compound  space group  case  functional  electron affinity [eV]  experiment
(0001) A-gadolinium oxide surface  -  slab thickness = 6.0 Å  GGA-PBE  3.0  Gd2O3 (Ia-3): electron affinity 2.5 eV
InSe  R3m  sheet, 2 layers  PBE+D3(BJ)  4.6  InSe (layered, R3m): electron affinity 4.45 eV (few layers)
(110) rutile zinc fluoride surface  P4₂/mnm, #136  slab thickness = 6.8 Å  r²SCAN  4.7  -
In2AsSb  R3m  (11-20) surface, 11.2 Å film  PBE+D3(BJ)  4.0  -